At the PBEsol level, a sheet of CdSiSeTe2 (two layers, turned 180°, Te over Si) (remark: doubtful) shows an electron work function of 4.47 eV. According to LDA, a two-dimensional (2D) nanosheet of CrPI has a net magnetic moment μ of 0.64 μ_B/atom. According to PW91, RhPt in P4/nmm (2 + 2 superlattice) has an atomic volume of 14.9 Å³ per atom. According to PBEsol, Ru2ZnGe in P4/mmm has a formation energy from the elements of -0.13 eV atom⁻¹. According to rev-vdW-DF2, a two-dimensional (2D) nanosheet of MoTe2 (2L, parallel orientation, Te eclipsing Te) has a binding energy per unit area between the two layers of 0.204 J m⁻². When GaSb (F-43m) is measured, the Knoop hardness is 4.41 GPa, the longitudinal speed of sound is 4.3 km/s, the transverse speed of sound is 2.52 km/s and the Debye temperature is 265 K (bulk value). According to LDA, GaSb has a Vickers hardness (empirical model) of 5.063 GPa, an aggregate compressional wave velocity V_P of 4.205 km s⁻¹, a transverse elastic wave velocity in the polycrystal of 2.415 km s⁻¹ and a θ_D from elastic constants of 264.1 K. According to PBEsol, Ag (remark: doubtful) has a mean nearest-neighbor separation of 2.865 angstrom. At the PBE+D3(BJ) level, a sheet of VTeSe (remark: doubtful) shows an EA of 4.75 eV.